Calculated properties

We ran HSE06 with independent particles on monoclinic cesium lithium chromate (space group P2<sub>1</sub>/c) and found that its Abbe number on HSE06's bands is 21.0, its electronic permittivity by independent particles on HSE06's bands is 3.30 and its absorption coefficient at 193 nm on HSE06's bands is 56.84 per μm.

When monoclinic SrGa<sub>4</sub>O<sub>7</sub> (space group C2/c) is calculated with HSE06 with independent particles, the Abbe number on HSE06's bands is 43.8, the electronic permittivity by independent particles on HSE06's bands is 2.84 and the absorption coefficient at 193 nm on HSE06's bands is 15.59 per μm.

When cubic BaTiO3 (space group Pm-3m) is calculated with HSE06 with independent particles, the Abbe number on HSE06's bands is 17.6, the electronic permittivity by independent particles on HSE06's bands is 4.99 and the absorption coefficient at 193 nm on HSE06's bands is 82.94 per μm. When BaTiO3 (tetragonal perovskite, P4mm) is measured, the electronic permittivity is 5.3 (single crystal, ellipsometry).

We ran HSE06 with independent particles on Bi2WO6 (space group C2/m) and found that its Abbe number on HSE06's bands is 19.2, its electronic permittivity by independent particles on HSE06's bands is 5.50 and its absorption coefficient at 248 nm on HSE06's bands is 39.03 per μm.

We ran HSE06 with independent particles on monoclinic Fe<sub>2</sub>Ti<sub>2</sub>O<sub>7</sub> (space group C2/m) and found that its Abbe number on HSE06's bands is 20.4, its electronic permittivity by independent particles on HSE06's bands is 4.27 and its absorption coefficient at 193 nm on HSE06's bands is 56.73 per μm.

When orthorhombic sodium chromate (space group Cmcm) is calculated with HSE06 with independent particles, the Abbe number on HSE06's bands is 18.9, the electronic permittivity by independent particles on HSE06's bands is 3.46 and the absorption coefficient at 193 nm on HSE06's bands is 53.14 per μm.

When Cs3MoF6 (space group Fm-3m) is calculated with HSE06 with independent particles, the Abbe number on HSE06's bands is 73.2, the electronic permittivity by independent particles on HSE06's bands is 2.30 and the absorption coefficient at 193 nm on HSE06's bands is 1.789 per μm.

We ran HSE06 with independent particles on Rb2KCrCl6 (space group Fm-3m) and found that its Abbe number on HSE06's bands is 30.5, its electronic permittivity by independent particles on HSE06's bands is 2.73 and its absorption coefficient at 193 nm on HSE06's bands is 46.66 per μm.

When rhombohedral Cr<sub>2</sub>Ta<sub>2</sub>O<sub>11</sub> (space group R-3m) is calculated with HSE06 with independent particles, the Abbe number on HSE06's bands is 14.1, the electronic permittivity by independent particles on HSE06's bands is 4.47 and the absorption coefficient at 193 nm on HSE06's bands is 89.48 per μm.

When AgTiF6 (space group P-1) is calculated with HSE06 with independent particles, the Abbe number on HSE06's bands is 19.1, the electronic permittivity by independent particles on HSE06's bands is 2.45 and the absorption coefficient at 193 nm on HSE06's bands is 24.11 per μm.

When trigonal Ti<sub>2</sub>GeO<sub>6</sub> (space group P-31m) is calculated with HSE06 with independent particles, the Abbe number on HSE06's bands is 19.9, the electronic permittivity by independent particles on HSE06's bands is 5.12 and the absorption coefficient at 193 nm on HSE06's bands is 66.37 per μm.

We ran HSE06 with independent particles on tetragonal Rb<sub>2</sub>MnF<sub>5</sub> (space group P4/mmm) and found that its Abbe number on HSE06's bands is 62.9, its electronic permittivity by independent particles on HSE06's bands is 2.05 and its absorption coefficient at 193 nm on HSE06's bands is 1.48 per μm.

We ran HSE06 with independent particles on double perovskite La<sub>2</sub>MgSnO<sub>6</sub> and found that its Abbe number on HSE06's bands is 47.6 and its electronic permittivity by independent particles on HSE06's bands is 3.80.

We ran HSE06 with independent particles on Cs3MnF7 (space group P4/mbm) and found that its Abbe number on HSE06's bands is 51.1, its electronic permittivity by independent particles on HSE06's bands is 2.38 and its absorption coefficient at 193 nm on HSE06's bands is 15.92 per μm.

When monoclinic sodium hexafluoroscandate (space group P2<sub>1</sub>/c) is calculated with HSE06 with independent particles, the Abbe number on HSE06's bands is 89.5, the electronic permittivity by independent particles on HSE06's bands is 1.92 and the absorption coefficient at 193 nm on HSE06's bands is 0 per μm.

When cubic La<sub>3</sub>YO<sub>6</sub> (space group Ia-3) is calculated with HSE06 with independent particles, the Abbe number on HSE06's bands is 40.4, the electronic permittivity by independent particles on HSE06's bands is 3.59 and the absorption coefficient at 193 nm on HSE06's bands is 22.56 per μm.